Calculated properties

## BiF$_{6}$NO [P$\bar{1}$], spin-paired calculation
r2SCAN+rVV10 results
mean atomic volume: 14.0 Å³/atom

## Dy$_{2}$Ga$_{2}$NiO$_{11}$Sr$_{4}$ [C2/m]
DFT (r2SCAN) results
mean atomic volume: 13.1 Å³/atom

## Be$_{7}$N$_{6}$Si [R$\bar{3}$m]
DFT (r2SCAN) results
mean atomic volume: 7.3 Å³/atom

## CdPbSeTe [R3m]
HSE06+D3 results
mean atomic volume: 27.0 Å³/atom

## OsReRu [P2$_{1}$/m]
DFT (r2SCAN) results
mean atomic volume: 14.0 Å³/atom

## GaPHI [P3m1]
r2SCAN+rVV10 results
mean atomic volume: 22.8 Å³/atom

## O$_{7}$Sc$_{3}$Ta [Cm]
DFT (r2SCAN) results
mean atomic volume: 13.1 Å³/atom

## Mo4OsSi3 [I4/mcm]
DFT (r2SCAN) results
mean atomic volume: 14.1 Å³/atom

## SmEr9Bi2Pt2Sn7Ge3O42 [P-3m1]
DFT (r2SCAN) results
mean atomic volume: 12.2 Å³/atom

## AlAsO$_{8}$Ti$_{2}$ [C222]
hybrid DFT (HSE06) results
mean atomic volume: 10.6 Å³/atom

## LiLuO$_{4}$Ti [Pnma]
DFT (r2SCAN) results
mean atomic volume: 10.7 Å³/atom

## BeCu$_{2}$S$_{4}$Si [I$\bar{4}$2m]
DFT (r2SCAN) results
mean atomic volume: 16.6 Å³/atom

## CoMoN$_{2}$ [P6$_{3}$/mmc]
DFT (r2SCAN) results
mean atomic volume: 9.5 Å³/atom

## As$_{2}$Ba$_{2}$Zn [Ibam]
DFT (r2SCAN) results
mean atomic volume: 30.7 Å³/atom
experimental value: volume = 30.14 Å³/atom (200 K, diffraction)

## CLu$_{2}$Tl [P6$_{3}$/mmc]
DFT (r2SCAN) results
mean atomic volume: 21.0 Å³/atom

## Zn2TeO5 [Cmcm]
DFT (r2SCAN) results
mean atomic volume: 12.3 Å³/atom

## Os$_{2}$SiTi [Fm$\bar{3}$m]
DFT (r2SCAN) results
mean atomic volume: 13.5 Å³/atom

## AsNiZn [F$\bar{4}$3m]
DFT (r2SCAN) results
mean atomic volume: 14.8 Å³/atom

## Ga$_{7}$P$_{8}$Sc [F$\bar{4}$3m]
r2SCANh results
mean atomic volume: 20.9 Å³/atom

## Bi$_{13}$Sb$_{2}$ [C2/m]
r2SCAN+rVV10 results
mean atomic volume: 34.3 Å³/atom

## CdCo$_{2}$In$_{5}$ [Cccm]
DFT (r2SCAN) results
mean atomic volume: 21.1 Å³/atom

## gallium vanadate [Cmcm]
DFT (r2SCAN) results
mean atomic volume: 11.5 Å³/atom

## BePtS$_{2}$ [P$\bar{4}$m2]
DFT (r2SCAN) results
mean atomic volume: 16.6 Å³/atom

## Al$_{11}$Cu$_{5}$Li$_{16}$ [I$\bar{4}$3m]
DFT (r2SCAN) results
mean atomic volume: 14.4 Å³/atom

## Cs2AlOHF5 [P2]
r2SCAN+rVV10 results
mean atomic volume: 16.6 Å³/atom

## high-temperature barium metasilicate
DFT (r2SCAN) results
mean atomic volume: 16.1 Å³/atom

## O$_{10}$Po$_{2}$Ti$_{3}$ [C2/c]
DFT (r2SCAN) results
mean atomic volume: 12.0 Å³/atom

## OSeSrZn [R3m]
rev-vdW-DF2 results
mean atomic volume: 20.9 Å³/atom

## CsBaHfNbO6 [F-43m]
DFT (r2SCAN) results
mean atomic volume: 14.3 Å³/atom

## monoclinic indium monoselenide
HSE06+D3 results
mean atomic volume: 24.9 Å³/atom

## Ge$_{4}$Li$_{3}$Nb$_{4}$RhRu$_{3}$ [P$\bar{4}$3m]
hybrid DFT (HSE06) results
mean atomic volume: 14.6 Å³/atom

## Fe3RuS8 [R-3]
r2SCAN+rVV10 results
mean atomic volume: 13.5 Å³/atom